Calculated properties

Experimentally, Pt (Fm-3m) has a volume of 15.09 Å³/atom (diffraction). Calculations on hcp Pt with PET-MAD-S 1.6 (machine-learned potential) yield a volume per atom of 15.5 A^3/atom.

With PET-OMat-S (machine-learned potential), we obtain for CoNiB2 (Pmn21) a volume per atom of 7.9 A^3/atom.

Experiment gives Ta2B (I4/mcm) a volume of 13.56 Å³/atom (diffraction). With r²SCAN, we obtain for Ta2B (I4/mcm) a volume per atom of 13.6 A^3/atom.

With PBE, we obtain for LaScTa2O8 (I-4) a volume per atom of 12.8 A^3/atom.

In the lab, CaLi2 (Fd-3m) shows a volume of 28.94 Å³/atom (diffraction). With r2SCAN+D3(BJ), we obtain for CaLi2 (I4_1/amd) a volume per atom of 27.7 A^3/atom.

Measurements on Ge (Fd-3m) find a volume of 22.63 Å³/atom (298 K, diffraction). With GFN1-xTB (tight binding), we obtain for Ge a volume per atom of 24.4 A^3/atom.

With MACE-MPA-0 (machine-learned potential), we obtain for SiGe (C2/m) a volume per atom of 21.7 A^3/atom.

With Stillinger-Weber (force field), we obtain for Zn5SSe3Te (Imm2) a volume per atom of 23.4 A^3/atom.

Calculations on In2Ga3AlN6 (Pm) with MACE-MPA-0 (machine-learned potential) yield a volume per atom of 12.8 A^3/atom.

When MgGeO3 (C2/c) is measured, the volume is 10.88 Å³/atom (293 K, diffraction). Calculations on clinopyroxene MgGeO3 (C2/c) with MACE-MPA-0 (machine-learned potential) yield a volume per atom of 11.3 A^3/atom.

Calculations on In3Al2AsSb4 (Imm2) with PET-OMAD-S (machine-learned potential) yield a volume per atom of 30.9 A^3/atom.

Calculations on ScInN2 (C2/m) with MACE-MPA-0 (machine-learned potential) yield a volume per atom of 12.2 A^3/atom.